Simulation summary

When hexavanadium tridecaoxide (V6O13) (space group C2/m) is calculated with revPBE+D3, the a is 11.879 Å, the lattice parameter b is 3.670 Å, the lattice constant c is 10.178 Å and the lattice parameter β is 100.74 °. As measured, V6O13 (C2/m) has a = 11.922, b = 3.68, c = 10.138 Å (on the paper's own axes). We ran B3LYP on alpha-AgGaO2 (space group R-3m) and found that its a is 3.035 Å and its lattice constant c is 18.734 Å. When it is measured, a = 2.989, c = 18.534 Å (3-layer polytype, powder). We ran GGA-PBEsol on sodium metasilicate (Na2SiO3) (space group Cmc21) and found that its a is 10.532 Å, its lattice parameter b is 6.093 Å and its lattice constant c is 4.817 Å. When Na2SiO3 (Cmc21) is measured, a = 10.43, b = 6.02, c = 4.81 Å (diffraction, on the paper's own axes). When Na2CdSnS4 (space group C2) is calculated with vdW-DF-cx (remark: it relaxed far from the starting structure), the a is 8.469 Å, the lattice parameter b is 8.445 Å, the lattice constant c is 6.709 Å and the lattice parameter β is 128.79 °. When Tm2ZnS4 (space group Pnma) is calculated with vdW-DF2, the a is 13.628 Å, the lattice parameter b is 7.922 Å and the lattice constant c is 6.431 Å. In the lab, it shows a = 13.308, b = 7.769, c = 6.285 Å (diffraction, on the paper's own axes). We ran PBE+D3 on rhenium(VII) oxide (Re2O7) (space group P212121) (remark: D3 may have made this false) and found that its a is 5.505 Å, its lattice parameter b is 12.666 Å and its lattice constant c is 15.411 Å. As measured, it has a = 5.448, b = 12.508, c = 15.196 Å (diffraction, on the paper's own axes). We ran optB88-vdW on K2AgIn3Se6 (space group C2/c) and found that its a is 11.790 Å, its lattice parameter b is 11.781 Å, its lattice constant c is 21.442 Å and its lattice parameter β is 98.29 °. When K2AgVS4 (space group Fddd) is calculated with DFT-LDA, the a is 5.603 Å, the lattice parameter b is 12.464 Å and the lattice constant c is 21.412 Å. Experiment gives K2AgVS4 (Fddd) a = 5.807, b = 12.939, c = 22.296 Å (diffraction, on the paper's own axes). We ran r2SCAN meta-GGA on K3SmAs2S8 (space group C2/c) and found that its a is 10.464 Å, its lattice parameter b is 18.992 Å, its lattice constant c is 8.915 Å and its lattice parameter β is 117.13 °. We ran revTPSS on scandium chloride (ScCl3) (space group R-3) (remark: it relaxed far from the starting structure) and found that its a is 6.457 Å and its lattice constant c is 22.094 Å. When it is measured, a = 6.38, c = 17.78 Å (α-TiCl3 type, X-ray diffraction). When spinel tin nitride is calculated with LAK, the a is 9.128 Å. As measured, it has a = 9.033 Å (powder X-ray diffraction). We ran HSEsol on orthorhombic zinc silicon nitride and found that its a is 5.208 Å, its lattice parameter b is 6.217 Å and its lattice constant c is 4.989 Å. In experiments on it, a = 5.246, b = 6.28, c = 5.022 Å (powder XRD, on the paper's own axes). We ran r²SCAN-L on δ-NaAsSe2 and found that its a is 5.870 Å, its lattice parameter b is 24.299 Å and its lattice constant c is 11.942 Å. In experiments on NaAsSe2 (Pbca), a = 5.83, b = 24.27, c = 11.82 Å (diffraction, on the paper's own axes). When hexagonal pentatitanium trisilicide is calculated with r²SCAN-L, the a is 7.436 Å and the lattice constant c is 5.111 Å. In experiments on it, a = 7.47, c = 5.16 Å (D8_8, Mn5Si3 type). We ran r²SCAN+D4 on rhombohedral antimony telluride and found that its a is 4.287 Å and its lattice constant c is 31.203 Å. In experiments on Sb2Te3 (R-3m), a = 4.26 Å. We ran HSE06 hybrid DFT on antiperovskite MgNi3C and found that its a is 3.777 Å. In experiments on MgNi3C (Pm-3m), a = 3.812 Å (powder). We ran vdW-DF2 on Magnéli phase V5O9 (space group P-1) and found that its a is 5.603 Å, its lattice parameter b is 7.141 Å, its lattice constant c is 8.550 Å, its angle between the b and c axes is 69.55 °, its lattice parameter β is 75.14 ° and its interaxial angle gamma is 70.96 °. Experiment gives it a = 5.47 Å (four-circle X-ray diffraction, on the paper's own axes). When Pb7O4(BO3)Br3 (space group C2/c) is calculated with r²SCAN+D3, the a is 16.223 Å, the lattice parameter b is 8.921 Å, the lattice constant c is 21.295 Å and the lattice parameter β is 97.88 °. We ran PBE+D3 on beta-PbO2 (space group P42/mnm) and found that its a is 5.029 Å and its lattice constant c is 3.439 Å. Experiment gives PbO2 (P42/mnm) a = 4.94, c = 3.36 Å (rutile type). When Cd4P2I3 (space group Pbca) is calculated with r²SCAN-L, the a is 12.744 Å, the lattice parameter b is 13.056 Å and the lattice constant c is 12.837 Å. When Cd4P2I3 (Pbca) is measured, a = 12.654, b = 12.89, c = 12.725 Å (diffraction, on the paper's own axes). We ran revPBE+D3 on C15 ZrMo2 and found that its a is 7.498 Å. Experiment gives it a = 7.588 Å (C15). When Na3As-type sodium antimonide is calculated with LAK, the a is 5.341 Å and the lattice constant c is 9.474 Å. When it is measured, a = 5.36, c = 9.5 Å (α, hexagonal). We ran MS2 on CoP2 (space group P21/c) and found that its a is 5.522 Å, its lattice parameter b is 5.541 Å, its lattice constant c is 5.587 Å and its lattice parameter β is 114.99 °. Experimentally, CoP2 (P21/c) has a = 5.55, b = 5.54, c = 5.61 Å (powder, on the paper's own axes). When rock-salt barium selenide (space group Fm-3m) is calculated with GGA-PBEsol, the a is 6.551 Å. In experiments on it, a = 6.6 Å.